| Compound | Symmetry | Case | lab value | Functional | Remark | Result |
|---|---|---|---|---|---|---|
| Zn2CaO3 | #156 | point defect Fe_Zn (site 2 of 2), substitution level 1/8 | - | WC | doubtful: the moment doesn't fit the electron count, so bands are partly filled on this k-mesh | calculated width of the largest electronic gap close to E_F 0.653 eV; calculated ε(lowest unoccupied) − ε(highest occupied) 0.000 eV |
| orthorhombic ZnSiN2 | Pna21 | Ge substituting for N (site 2 of 2), 1 in 16 | - | RS-DDH | doubtful | calculated width of the largest electronic gap close to E_F 1.472 eV |
| YNaK2I6 | #146 | point defect S_I (site 2 of 2), substitution level 1/18 | - | r2SCAN+rVV10 | - | calculated width of the largest electronic gap close to E_F 2.687 eV; calculated ε(lowest unoccupied) − ε(highest occupied) 0.987 eV |
| Lu2Si2O7 | #12 | point defect Li_Si, substitution level 1/6 | undoped Lu2Si2O7 (C2/m): optical gap = 7.15 eV (10 K, exciton peak in synchrotron VUV luminescence excitation) | r2SCAN+D3(BJ) | - | calculated width of the largest electronic gap close to E_F 4.069 eV; calculated ε(lowest unoccupied) − ε(highest occupied) 0.362 eV |
| chalcopyrite AlCuTe2 | - | - | band gap = 2.06 eV (chalcopyrite, 300 K) | DFT (r2SCAN) | - | calculated width of the largest electronic gap close to E_F 1.653 eV; calculated ε(lowest unoccupied) − ε(highest occupied) 1.653 eV |
| Cu2ThBa2S5 | #12 | point defect S_Cu[0], 30-atom supercell | undoped Cu2ThBa2S5 (C2/m): band gap = 1.86 eV (single crystal, single-crystal optical measurement) | DFT (r2SCAN) | - | calculated width of the largest electronic gap close to E_F 1.069 eV; calculated ε(lowest unoccupied) − ε(highest occupied) 0.000 eV |
| Zn3BeTe4 | #115 | point defect Br_Te (next to 2 Be and 2 Zn), substitution level 1/16 | - | hybrid DFT (HSE06) | - | calculated width of the largest electronic gap close to E_F 2.171 eV; calculated ε(lowest unoccupied) − ε(highest occupied) 0.000 eV |
| Cd2ZnWO6 | P21/c | Hg substituting for Zn, 1 in 4 | - | WC | - | calculated width of the largest electronic gap close to E_F 1.790 eV; calculated ε(lowest unoccupied) − ε(highest occupied) 1.790 eV |
| ZnGaInO4 | #160 | point defect Ta_In, substitution level 1/4 | undoped ZnGaInO4 (phase not stated): band gap = 3.4 eV | mBEEF | - | calculated width of the largest electronic gap close to E_F 1.811 eV; calculated ε(lowest unoccupied) − ε(highest occupied) 0.000 eV |
| CaIrO3-type MgSiO3 | - | point defect Zr_Mg, substitution level 1/12 | undoped MgSiO3 (enstatite, Pbca): band gap = 8.8 eV (300 K, normal-incidence specular reflectance) | HISS | - | calculated width of the largest electronic gap close to E_F 5.857 eV; calculated ε(lowest unoccupied) − ε(highest occupied) 2.381 eV |
| Al6GaBN8 | #216 | point defect B_N[0] (next to 1 B), 32-atom supercell | - | hybrid DFT (HSE06) | doubtful: the moment doesn't fit the electron count, so bands are partly filled on this k-mesh | calculated width of the largest electronic gap close to E_F 0.564 eV; calculated ε(lowest unoccupied) − ε(highest occupied) 0.000 eV; net magnetic moment of the simulation cell (spin only) 1 μB; largest local magnetic moment (spin contribution) 0.309 μB |
| Mn2MgCl6 | #12 | - | - | hybrid DFT (HSE06) | not the ground state | calculated width of the largest electronic gap close to E_F 4.655 eV; calculated ε(lowest unoccupied) − ε(highest occupied) 4.655 eV; largest local magnetic moment (spin contribution) 4.612 μB |
| CuYO3 | #57 | point defect N_O (next to 2 Cu), substitution level 1/24 | - | DD-PBE0 | - | calculated width of the largest electronic gap close to E_F 2.063 eV; calculated ε(lowest unoccupied) − ε(highest occupied) 2.063 eV; net magnetic moment of the simulation cell (spin only) 1 μB; largest local magnetic moment (spin contribution) 0.714 μB |
| TiMnPtAl | F-43m | Co substituting for Pt, 1 in 8 | - | hybrid DFT (HSE06) | - | calculated width of the largest electronic gap close to E_F 0.371 eV; calculated ε(lowest unoccupied) − ε(highest occupied) 0.371 eV; net magnetic moment of the simulation cell (spin only) 5 μB; largest local magnetic moment (spin contribution) 4.303 μB |
| ZnIn2GeO6 | R3 | Cd substituting for In (site 1 of 2), 1 in 8 | - | hybrid DFT (HSE06) | doubtful: the run may have ended in a false, metastable or unconverged electronic or spin state | calculated width of the largest electronic gap close to E_F 2.618 eV; calculated ε(lowest unoccupied) − ε(highest occupied) 0.000 eV; largest local magnetic moment (spin contribution) 0.141 μB |
| AgCu2BiF8 | I-4 | neutral Cu vacancy (site 1 of 2), 24-atom cell | - | r2SCAN+D3(BJ) | - | calculated width of the largest electronic gap close to E_F 2.827 eV; calculated ε(lowest unoccupied) − ε(highest occupied) 0.800 eV |
| SrBaNCl | #160 | - | - | DD-r2SCANH | - | calculated width of the largest electronic gap close to E_F 3.172 eV; calculated ε(lowest unoccupied) − ε(highest occupied) 3.172 eV |
| GaAl4BN6 | P3 | O substituting for N (site 1 of 4), 1 in 18 | - | DD-r2SCANH | - | calculated width of the largest electronic gap close to E_F 3.799 eV; calculated ε(lowest unoccupied) − ε(highest occupied) 1.960 eV; net magnetic moment of the simulation cell (spin only) 1 μB; largest local magnetic moment (spin contribution) 0.234 μB |
| In2SrBa2As4 | #2 | point defect Sb_As (3-fold site), substitution level 1/16 | - | hybrid DFT (HSE06) | - | calculated width of the largest electronic gap close to E_F 0.780 eV; calculated ε(lowest unoccupied) − ε(highest occupied) 0.780 eV |
| Cd3Hg3SeTe5 | Pmm2 | neutral Hg vacancy (site 3 of 3), 24-atom cell | - | vdW-DF | - | calculated width of the largest electronic gap close to E_F 0.296 eV; calculated ε(lowest unoccupied) − ε(highest occupied) 0.000 eV |
| CdPb3SSe3 | #1 | point defect Cd_Pb[0] (site 1 of 3), 32-atom supercell | - | DFT (LDA) | - | calculated width of the largest electronic gap close to E_F 0.801 eV; calculated ε(lowest unoccupied) − ε(highest occupied) 0.801 eV |
| Tl2MgSiSe4 | #121 | point defect Bi_Se, substitution level 1/16 | - | DSH | doubtful | calculated width of the largest electronic gap close to E_F 0.705 eV; calculated ε(lowest unoccupied) − ε(highest occupied) 0.705 eV |
| ordered In0.25Al0.75P0.75As0.25 | #160 | point defect V_In[0], 32-atom supercell | - | DD-PBE0 | doubtful: the moment doesn't fit the electron count, so bands are partly filled on this k-mesh | calculated width of the largest electronic gap close to E_F 0.987 eV; calculated ε(lowest unoccupied) − ε(highest occupied) 0.000 eV; net magnetic moment of the simulation cell (spin only) 1.498 μB; largest local magnetic moment (spin contribution) 0.334 μB |
| YLuSc2O6 | R3 | neutral Sc-on-Lu antisite, 40-atom cell | - | DD-RSH-CAM | - | calculated width of the largest electronic gap close to E_F 7.665 eV; calculated ε(lowest unoccupied) − ε(highest occupied) 7.665 eV |
| SrCO3 | #44 | - | - | SCAN | - | calculated width of the largest electronic gap close to E_F 4.911 eV; calculated ε(lowest unoccupied) − ε(highest occupied) 4.911 eV |
| Pt2SnS2Se4 | #156 | point defect S_Pt[0] (next to 6 Se), 36-atom supercell | - | HSE06+D3(BJ) | - | calculated width of the largest electronic gap close to E_F 0.310 eV; calculated ε(lowest unoccupied) − ε(highest occupied) 0.310 eV |
| CaF2 | Fm-3m | Zn substituting for Ca, 1 in 8 | undoped CaF2 (Fm-3m): band gap = 11.92 eV | r2SCAN+rVV10 | - | calculated width of the largest electronic gap close to E_F 7.027 eV; calculated ε(lowest unoccupied) − ε(highest occupied) 7.027 eV |
| Cu3Y3Sb4 | #220 | point defect Bi_Sb, substitution level 1/16 | - | DFT (LDA) | - | calculated width of the largest electronic gap close to E_F 0.276 eV; calculated ε(lowest unoccupied) − ε(highest occupied) 0.276 eV |
| Al2GaN3 | #119 | point defect V_N[0] (next to 4 Al), 54-atom supercell | Al2GaN3 (alloy, P63mc): band gap = 4.87 eV (film, optical transmittance and reflectance) | HISS | - | calculated width of the largest electronic gap close to E_F 3.281 eV; calculated ε(lowest unoccupied) − ε(highest occupied) 0.000 eV; net magnetic moment of the simulation cell (spin only) 1 μB; largest local magnetic moment (spin contribution) 0.029 μB |
| ZnMg2As2 | #156 | - | - | hybrid DFT (HSE06) | - | calculated width of the largest electronic gap close to E_F 1.137 eV; calculated ε(lowest unoccupied) − ε(highest occupied) 1.137 eV |
| Cd3S2Te | #156 | point defect Cd_Te[0], 24-atom supercell | - | DFT-PBEsol | doubtful | calculated width of the largest electronic gap close to E_F 0.610 eV |
| Cd6S2Se3Te | #156 | - | - | PBE0-1/3 | - | calculated width of the largest electronic gap close to E_F 1.938 eV; calculated ε(lowest unoccupied) − ε(highest occupied) 1.938 eV |